Simulation summary

Au1 Ca1 Ga1 [#12] was studied in GGA-PBEsol, where its cell volume per atom equals 20.9 A^3/atom. In experiments on Au1 Ca1 Ga1 (Pnma), the volume is 21.31 Å³/atom (diffraction).

a (100)-oriented Ag1 Ga2 Sc2 surface [#127] (13.4 Å thin film) was studied in GGA-PBEsol, where its electron work function equals 3.71 eV.

Within HSEsol, a (100)-oriented Gd1 K1 O3 Pd1 surface [#12] (18.8 Å thin film) is found to have a theoretical VBM–CBM gap of 2.40 eV.

Bi4 S3 [#12] was studied in rev-vdW-DF2, where its cell volume per atom equals 28.3 A^3/atom. Experiment gives Bi4 S3 (R-3m) a volume of 27.83 Å³/atom (diffraction).